Simulation summary

When delafossite AgInO2 in R-3m is calculated with GGA-PBEsol, the V/N is 15 Å3/atom. As measured, it has a volume of 14.63 Å³/atom (diffraction).
When LiTaO2 in P63/mmc is calculated with MACE-MPA-0 (machine-learned potential), the C44 is 72.27 GPa, the maximum phonon frequency at Γ (simulation cell) is 573.7 cm⁻¹, the Poisson's ratio (Hill) is 0.262, the longitudinal wave velocity of the polycrystalline aggregate is 5.712 km s⁻¹, the isotropic aggregate VS is 3.244 km s⁻¹ and the ΘD (elastic) is 500.7 K.
When SrCdSb2 in P4/nmm is calculated with SG4, the V/N is 28 Å3/atom.
We ran SevenNet-0 (machine-learned potential) on YLu in P-3m1 (2 + 2 superlattice) (remark: doubtful: it relaxed to a cell whose proportions differ from the given one's by over 8%) and found that its V/N is 31 Å3/atom.